DFT results

PET-MAD-S 1.6 (machine-learned potential) run on HfTi2N3 (space group I4/mmm) finished: energy of formation = -1.96 eV per atom
DFT (PBE) run on ScBi2AlO6 (space group R3) finished: mean electron mass = 1.08 electron masses
r²SCAN+SOC run on inverse perovskite Sc3InN, -4.5% biaxial strain in the (001) plane finished: density of states within about 0.2 eV of the Fermi level = 0.428 states/eV per atom
DFT (PBE) run on NdS (space group Fm-3m) finished: volume = 24.2 Å³ per atom [experimental value: volume 23.33 Å³/atom (diffraction)]